## In3BSb4 (I-42m)
DFT-HSE06 results
computed E_gap: 0.50 eV

## stannite Cu2CdSnSe4, +4.5% uniaxial strain along [001]
SOGGA results
remark: without LO-TO splitting
highest optical phonon frequency at Γ: 224 1/cm

## Ba3SnTe4 (Pm-3m)
DFT-r2SCAN results
remark: doubtful: the cell and its end members may not have kept one structure
ΔH_mix relative to SnTe (Fm-3m) and BaTe (Fm-3m): 68.26 meV atom⁻¹

## BaLaZn2Sb2 (P-3m1)
DFT-r2SCAN results
mass per unit volume: 6.294 g/cm^3
mean nearest-neighbour (NN) spacing: 2.905 angstrom
a-axis length: 4.475 angstrom
lattice parameter c: 9.897 angstrom
average Zn-site bond length (3 nearest neighbors): 2.688 angstrom

## BaCdOSe (P6_3mc)
PET-OMAD-S+D3(BJ) (machine-learned potential) results
single-crystal elastic constant C44: 24.71 GPa
ν_H: 0.323
polycrystalline longitudinal sound velocity: 3.736 km/s
v_t (polycrystal): 1.912 km/s
Debye temperature Θ_D from the average sound velocity: 221.4 K

## c-Zr3N4 (I-43d)
PET-OMat-S (machine-learned potential) results
wavenumber of the lowest-lying optical phonon at the Brillouin zone centre (negative if imaginary): 120.3 1/cm

## α-Sn (Fd-3m), at 2 GPa
SCAN results
computed E_gap: 0.00 eV
measured: Sn (α, Fd-3m) at ambient pressure: band gap = 0.0 eV (300 K)

## Ti4RhAu7 (C2/m)
DFT-r2SCAN results
computed E_gap: 0.00 eV

## Rb2TeO2F4 (I4/m)
DFT-PBEsol results
VRH shear modulus G: 6.10 GPa
E_VRH: 15.75 GPa
single-crystal elastic constant C11: 19.60 GPa
single-crystal elastic constant C12: 8.46 GPa
single-crystal elastic constant C13: 8.41 GPa

## ZrCuGa (F-43m)
rMS-RPBEl results
ΔH_f: -0.43 eV atom⁻¹

## Ba2Zn2SiPb (P-6m2), +1.5% shear strain between [1-100] and [11-20]
DFT-HSE06 results
remark: without LO-TO splitting
highest optical phonon frequency at Γ: 221 1/cm

## Ti2W3 (R-3m), +2% biaxial strain in the (0001) plane
DFT (LDA) results
D(E) averaged from about 0.2 eV below to about 0.2 eV above E_F: 1.157 states/eV per atom
strain-induced change in total energy: 11.51 meV atom⁻¹
avg. in-plane stress (+ = tension): 6.233 GPa

## CuMgBi (C2/m)
DFT-r2SCAN results
wavenumber of the lowest-lying optical phonon at the Brillouin zone centre (negative if imaginary): 43.05 1/cm

## ScInS3 (P2_1/m), +1.5% uniaxial strain along [010]
PET-OMat-S+D3(BJ) (machine-learned potential) results
strain-induced change in total energy: 1.336 meV atom⁻¹
uniaxial tensile stress (negative in compression): 1.184 GPa

## GaAlAsSb (P3m1)
PET-MAD-S 1.6 (machine-learned potential) results
cell volume per atom: 25.9 A^3/atom

## CuZn2Ge (Pmm2)
DFT-HSE06 results
remark: without LO-TO splitting
highest optical phonon frequency at Γ: 209 1/cm

## Na2AgPO4 (I-42m)
DFT-r2SCAN results
wavenumber of the lowest-lying optical phonon at the Brillouin zone centre (negative if imaginary): 62.86 1/cm
average electronic part of the relative permittivity: 2.750
zero-frequency electronic refractive index (directional average): 1.658
signed birefringence (n_ε − n_ω): -0.114

## GaAl3As3Sb (Amm2)
DFT-HSE06 results
ΔH_f: -0.47 eV atom⁻¹

## SrPbSb2O4Cl2 (Amm2)
DFT-PBEsol results
cell volume per atom: 18.4 A^3/atom

## MgAu2SiSe4 (I-42m)
vdW-DF-cx results
cell volume per atom: 25.5 A^3/atom

## CsCP (R3m)
PET-OMat-S (machine-learned potential) results
cell volume per atom: 42.6 A^3/atom

## Ni7Al (I4/mmm), +0.75% biaxial strain in the (100) plane
DFT-HSE06 results
remark: doubtful
strain-induced change in total energy: -1.488 meV atom⁻¹
avg. in-plane stress (+ = tension): 1.854 GPa

## baddeleyite-type HfO2
PET-OMAD-S (machine-learned potential) results
B_0: 195 GPa
measured: bulk modulus = 195 GPa (X-ray diffraction under pressure)

## CsHS (R3m)
DFT-HSE06 results
computed direct band gap: 4.234 eV

## YTiInGa (F-43m), on the lattice of YScInGa
DFT-PBEsol results
magnetic moment per atom: 0.29 μB per atom

## ordered Sr0.5Ca0.5Cd (Fm-3m)
DFT-PBEsol results
ΔH_f: -0.32 eV atom⁻¹

## CdAlGaSe2Te2 (C2)
DFT-PBEsol results
harmonic average of the effective mass of holes over crystal directions: 0.259 mₑ
VRH shear modulus G: 18.44 GPa
E_VRH: 46.79 GPa
ν_H: 0.269
polycrystalline longitudinal sound velocity: 3.355 km/s

## LuAl3O6 (R3)
DFT-r2SCAN results
cell volume per atom: 9.5 A^3/atom

## MgCd2Zn3Se6 (Cm)
DFT-r2SCAN results
cell volume per atom: 25.3 A^3/atom

## SrN6 (Fddd)
DFT-HSE06 results
cell volume per atom: 15.2 A^3/atom

## HfAuCu4 (F-43m), at 8 GPa
DFT-r2SCAN results
cell volume per atom: 13.1 A^3/atom

## Tl2AgIrCl6 (P-3m1), on the lattice of Cs2AgIrCl6
DFT-r2SCAN results
remark: without LO-TO splitting
highest optical phonon frequency at Γ: 309 1/cm